| Compound | Symmetry | Case | Functional | Remark | Result | experimental value |
|---|---|---|---|---|---|---|
| chromium tantalum nitride (CrTaN2) | R-3m | - | DFT-PBEsol | - | cell volume per atom 9.4 Å3/atom | - |
| HgSTeZn | R3m | - | PET-OMat-S (machine-learned potential) | - | C44 16.78 GPa | - |
| Hf2S3Te | P3m1 | - | r²SCAN+rVV10 | doubtful: it includes the strain energy of another functional's geometry | E_f -1.41 eV per atom | - |
| Na2TaNbO6 | P4/mmm | +1.2% uniaxial strain along [110] | DFT (LDA) | - | unit-cell parameter a 3.925 Å; lattice parameter c 7.824 Å; ρ_calc 5.729 g/cm3; mean NN distance 2.117 Å; minimum first-shell distance around O 1.955 Å; longest center-to-vertex distance in the O coordination polyhedron 1.963 Å | - |
| aluminum indium gallium nitride (Al2InGa3N6) | P31m | - | PET-OMat-S (machine-learned potential) | - | bulk modulus B_0 166 GPa | - |
| selenium | P3121 | - | PBE+D3(BJ) | - | calculated E_g (direct) 0.531 eV | smallest direct gap = 1.95 eV (at an unstated temperature) |
| intermetallic FeRu | P4/mmm | - | r²SCAN+rVV10 | doubtful | calculated energy band gap 0.00 eV | - |
| gallium aluminum nitride (Ga6AlN7) | C2/m | - | SevenNet-0 (machine-learned potential) | - | cell volume per atom 9.5 Å3/atom | - |
| InGaPAs | R3m | -1% biaxial strain in the (0001) plane | GLLB-SC | - | calculated E_g (direct) 0.678 eV | - |
| tantalum pentoxide | Cmmm | +1% biaxial strain in the (100) plane | DFT-PBE | - | calculated E_g (direct) 2.725 eV | unstrained Ta2O5 (Amm2): band gap = 4.0 eV (powder, diffuse reflectance) |
| C8Si7Sn | Pm | +4.5% shear strain between [010] and [100] | HSE06@PBE | - | calculated energy band gap 2.15 eV | - |
| GeSi4 | R3m | +1% uniaxial strain along [0001] | DFT (LDA) | - | hole effective mass (harmonic mean over directions) 0.190 m_e | - |
| Y2Sc2AlInN6 | P2/m | -4.5% biaxial strain in the (001) plane | DFT-r2SCAN | - | cell volume per atom 11.5 Å3/atom | - |
| yttrium orthoaluminate | R32 | +2.4% uniaxial strain along [1-100] | DFT-PBE | - | CBM effective mass 0.49 m_e | - |
| WTiC2 | P-6m2 | - | DFT-PBEsol | - | average v_F 5.949 10⁵ m/s | - |
| strontium lead titanium oxide (Sr2PbTiO6) | P4mm | +3% shear strain between [110] and [001] | DFT-PBE | - | hole effective mass (harmonic mean over directions) 1.552 m_e; total energy per atom referenced to zero strain 1.374 meV/atom; τ 0.981 GPa | - |